Calculated properties

- Na2CdSnS3Se (Cm): HSE06 formation energy -0.87 eV/atom
- Sc2BN3 (#12): PBEsol formation energy -1.11 eV/atom
- Cd3Se2Te (#5): HSE06 calculated smallest direct gap 0.693 eV
- Sc4BiSb3Te4 (#107), at the lattice parameters of Sc4BiSb3Se4: r2SCAN+SOC density of states within about 0.4 eV of the Fermi level 0.394 states/eV per atom
- Li2HfZn3 (P4/mmm): r2SCAN (remark: without LO-TO splitting) highest zone-center phonon frequency 369 cm-1
- SnZrF6 (Fm-3m): HSE06 calculated smallest direct gap 5.672 eV
- MgSe (#11), P = 1.5 GPa: r2SCAN lowest optical phonon at the zone centre (negative if imaginary) 50.91 cm⁻¹
- Pb2Hg2SeTe3 (#166): MACE-MPA-0 (machine-learned potential) volume 30.9 Å³/atom
- HgTe (#59): HSE06 calculated smallest direct gap 0.497 eV; vs experimental value: HgTe (zincblende, F-43m): band gap = 0.0 eV (298 K, zero-gap, direct)
- Nb4VCrC2N4 (Cm), +1.5% biaxial strain in the (100) plane: AM05 density of states within about 0.4 eV of the Fermi level 0.416 states/eV per atom
- TaSbV2O10 (#38): GW (G₀W₀@r2SCAN) calculated band gap 3.30 eV
- Zr5Mo (C2/m), +1.2% biaxial strain in the (001) plane: PET-OMat-S (machine-learned potential) lowest optical phonon at the zone centre (negative if imaginary) 42.70 cm⁻¹
- Ti2NbMg (#123): HSE06 density of states within about 0.2 eV of the Fermi level 0.902 states/eV per atom, mean Fermi velocity 3.199 10⁵ m/s
- Ti2In2N (R-3m): r2SCAN+SOC formation energy -0.94 eV/atom
- KRhO2 (#194): r2SCAN lowest optical phonon at the zone centre (negative if imaginary) 68.37 cm⁻¹, mean lattice thermal conductivity at 300 K 36.75 W/(m K), lattice thermal conductivity across the c axis at 300 K 50.64 W/(m K), lattice thermal conductivity along the c axis at 300 K 8.963 W/(m K), mean lattice thermal conductivity at 300 K with a single isotope of each element 38.32 W/(m K)
- Sn4ZnSe5 (#79): PET-OMAD-S (machine-learned potential) lowest optical phonon at the zone centre (negative if imaginary) 14.51 cm⁻¹
- CaZnC2N4 (R-3m), 1 + 1 superlattice: PBEsol mean electron effective mass 0.69 m_e
- ordered PbSe0.5S1.5 (#6): HSE06 density 5.639 g/cm³, mean distance to the nearest neighbour 2.353 Å, lattice constant a 5.312 Å, lattice constant b 4.422 Å, lattice constant c 7.396 Å, β of the conventional cell 92.20 °
- IrNi2Ge4 (R-3m): r2SCAN+rVV10 formation energy -0.22 eV/atom
- ordered PbSe1.5S0.5 (#166): r2SCAN density 6.539 g/cm³, mean distance to the nearest neighbour 2.772 Å, lattice constant a 7.818 Å, lattice constant c 19.67 Å, mean distance from S to its 3 nearest neighbours 2.705 Å, mean distance from Se to its 3 nearest neighbours 2.822 Å
- K2AgF3 (#71): PET-MAD-S 1.6 (machine-learned potential) volume 17.4 Å³/atom
- NbIr (#123): LDA volume 15.3 Å³/atom; vs experimental value: volume = 15.65 Å³/atom (diffraction)
- chalcopyrite MgSiAs2 (#122): PBEsol shear modulus (Hill average) 27.00 GPa, Young's modulus (Hill average) 70.82 GPa, elastic constant C11 99.38 GPa, elastic constant C12 45.88 GPa, elastic constant C13 53.19 GPa, elastic constant C33 68.03 GPa
- ScZr4Tl (#65): HSE12s calculated band gap 0.00 eV